First-principles data

An atomically thin sheet of ordered W₀.₅Mo₀.₅Se₂ in Pmmn (1 layer) was studied in DFT (PBEsol), where its EA equals 3.67 eV.
Si₆CGe₅ in Cm was studied in SevenNet-0 (machine-learned potential), where its formation energy from the elements equals 0.14 eV/atom.
Within DFT (PBE), InP₃O₉ (indium metaphosphate) in Cc is found to have a cell length a of 13.81 Å, a unit-cell edge length b of 6.694 Å, a c-axis length of 9.849 Å, a theoretical density of 3.227 g cm⁻³, a mean nearest-neighbor separation of 1.572 Å and an interaxial angle β in the conventional cell of 127.4 °. In experiments on InP3O9 (Cc), the density is 3.44 g/cm³ (monoclinic, calculated from lattice parameters).
Neutral Li on the vanadium site (Li_V) in βII-lithium orthovanadate (32-atom cell) was studied in DFT (PBE), where its mean outward NN displacement Δr around the defect equals -0.293 Å and its largest host-atom relaxation distance equals 1.586 Å.
Within PBE+D3(BJ), a sheet of TaSnSe4 in P2/m (2 layers) is found to have a cleavage energy Ecl of 0.45 J/m2.
Pd substituting for Rh (next to 6 Rh and 6 Ti) in Ti3Rh5 in Pbam (10% Pd) was studied in DFT-LDA (remark: doubtful: the average over energy may be far from the value at the Fermi level itself, and can even change the other way), where its density of electronic states g(E) within roughly 0.4 eV on either side of the Fermi level equals 0.540 states/eV per atom.
Within LDA+U, SnCuO2 in P4mm is found to have a density of electronic states g(E) within roughly 0.2 eV on either side of the Fermi level of 0.477 states/eV per atom and an average electron speed at the Fermi level of 3.146 10⁵ m/s.
The (111) face of Au (gold) (9.4 Å film) was studied in DFT (PBE), where its density of electronic states g(E) within roughly 0.2 eV on either side of the Fermi level equals 0.312 states/eV per atom.
An atomically thin sheet of 3R-molybdenum diselenide in R3m (3 layers) was studied in DFT-LDA, where its electron band mass equals 0.64 m_e.
Within GFN1-xTB (tight binding), zinc-blende germanium carbide is found to have an incompressibility of 159 GPa.
Within DFT (PBEsol), the Hf₂Zr₂C₃N (112̄0) surface in R3̄m (8.2 Å film) is found to have a computed energy band gap of 0.00 eV.
MgIn in Amm2 was studied in r2SCAN meta-GGA, where its V/N equals 23.6 Å³/atom. Experiment gives MgIn (P4/mmm) a volume of 23.03 Å³/atom (diffraction).
the ScZnAlO₄ (112̄0) surface in R3m (4.8 Å film) was studied in DFT (PBE), where its IP equals 5.50 eV.
Within PBE+D3(BJ), NiClI in R3m (remark: without LO-TO splitting) is found to have a highest-frequency Γ mode without LO–TO splitting of 223 cm^-1.
A neutral native Cd interstitial (Cdᵢ) in ordered Mg₀.₂₅Cd₀.₇₅O in P4̄3m (32-atom cell, from the pure elements) was studied in DFT (PBEsol) (remark: doubtful), where its E_form equals 1.82 eV.
the rock-salt tantalum carbide (001) surface in Fm3̄m (9.0 Å film) was studied in RPBE, where its E_vac − EF equals 3.37 eV. In experiments on the (001) surface of TaC (Fm-3m), the work function is 4.3 eV ((001) face, experiment quoted from Aizawa).